* cubic CdHfO3: MACE-MPA-0 (machine-learned potential) atomic volume 13.7 Å³ per atom
* O3RuSr (Imma, orthorhombic): r²SCAN (remark: doubtful: it includes the strain energy of another functional's geometry) heat of formation -2.08 eV per atom
* CdSiPSb (R3m): PET-OMAD-S (machine-learned potential) (remark: without LO-TO splitting) top zone-centre optical mode 328 cm^-1
* trigonal B4LaO12Sc3: revTPSS harmonic mean of the directional hole effective masses 1.595 mₑ
* NiPdPt (P3m1, trigonal): MACE-MPA-0 (machine-learned potential) elastic tensor component C44 62.33 GPa, VRH Poisson's ratio 0.342, speed of sound (longitudinal, polycrystalline) 4.581 km s⁻¹, aggregate shear-wave velocity V_S 2.244 km s⁻¹, elastic Debye temperature θ_D 309.5 K
* ordered ReS1.5Se0.5 (P-3m1, trigonal): optB88-vdW average DOS within approximately ±0.4 eV of the Fermi level 0.745 states/eV per atom
* As2Ga3P (P3m1, trigonal), P3m1 atomic arrangement with 17% mixed pairs: PBE+SOC calculated E_g (direct) 0.582 eV
* Al2As3Ga4P3 (Cm, monoclinic), +1% uniaxial strain parallel to [010]: GFN1-xTB (tight binding) atomic volume 22.7 Å³ per atom
* O4SZn2 (P2/c, monoclinic), +1.5% (001) biaxial strain, out-of-plane dimension fixed: PBE+D3(BJ) electron effective mass 0.39 mₑ
* AsFMo (R3m, rhombohedral), +2.25% uniaxial strain parallel to [1-100]: PBE+D3(BJ) calculated band gap 0.98 eV
* Ni2GeSi (Pmc21), -1.5% uniaxial strain along [010]: r²SCAN atomic volume 12.5 Å³ per atom
* CuIn2O6Sn (P-6m2, hexagonal): PBEsol average DOS within approximately ±0.2 eV of the Fermi level 0.254 states/eV per atom, spin polarization near the Fermi level 65.35 %, maximum site-projected spin moment 0.537 μ_B
* Mg5O6Zn (P-3m1, trigonal): PBEsol harmonic mean of the directional hole effective masses 1.666 mₑ
* Br2Pd, atomically thin sheet, with the lattice vectors of NiBr2: SevenNet-0 (machine-learned potential) (remark: without LO-TO splitting) top zone-centre optical mode 123 cm^-1
* ordered GaSe0.25S0.75 (P3m1, trigonal): PBE+D3(BJ) a 3.649 Å, lattice constant c 15.58 Å, ρ_calc 4.196 g/cm³, average nearest-neighbor distance 2.387 Å, min. Se–1NN distance 2.447 Å, largest Se–ligand distance in the first coordination shell 2.447 Å
* δ′-NTi2 (I41/amd, tetragonal), +2% (001) biaxial strain: PET-OMAD-S (machine-learned potential) atomic volume 12.6 Å³ per atom; vs experimental value: unstrained NTi2 (I41/amd): volume = 12.58 Å³/atom (diffraction)
* bcc Fe (Im-3m, cubic): r²SCAN bulk modulus B_0 182 GPa; vs experimental value: bulk modulus = 160 GPa (approximate)
* BaF8PbSn2, atomically thin sheet: PBE+D3(BJ) electron affinity (EA) 1.65 eV
* CeCu2LaSn2 (P-3m1, trigonal), +1.5% (11-20) biaxial strain: PBE atomic volume 24.9 Å³ per atom
* β-N4Si3 (P63/m, hexagonal), -2% uniaxial strain parallel to [1-100]: GFN1-xTB (tight binding) (remark: without LO-TO splitting) top zone-centre optical mode 861 cm^-1; vs experimental value: unstrained N4Si3 (P63/m): highest zone-centre phonon = 1047 cm⁻¹ (Raman)
* Al3N4Y (R-3m, rhombohedral): MACE-MPA-0 (machine-learned potential) atomic volume 9.9 Å³ per atom
* AlCuLa2 (P4/mmm, tetragonal): PBE lowest optical phonon frequency at Γ (imaginary shown as negative) 74.62 cm^-1
* Rh (Fm-3m): PBEsol average DOS within approximately ±0.2 eV of the Fermi level 1.265 states/eV per atom, average electron speed at the Fermi level 6.217 10⁵ m/s, modulus of rigidity (Hill average) 175.1 GPa, Young's modulus (Voigt–Reuss–Hill average) 438.8 GPa, elastic tensor component C11 472.1 GPa, elastic tensor component C44 211.7 GPa; vs experimental value: shear modulus = 153 GPa, Young's modulus = 378.93 GPa (A1), C11 = 413 GPa (single crystal), C44 = 184 GPa (single crystal)
* MgS3Ti (P1, triclinic): LDA (remark: doubtful: it includes the strain energy of another functional's geometry) heat of formation -1.38 eV per atom